CaTaO<sub>3</sub> in P4/mbm, No. 127
functional: MACE-MPA-0 (machine-learned potential)
bulk modulus: 188 GPa

rocksalt tin selenide
functional: GGA-PBEsol
bulk modulus: 59 GPa
experimental value: SnSe (alpha-SnSe, GeS type, orthorhombic Pnma): bulk modulus 31.1 GPa (synchrotron powder XRD in DAC)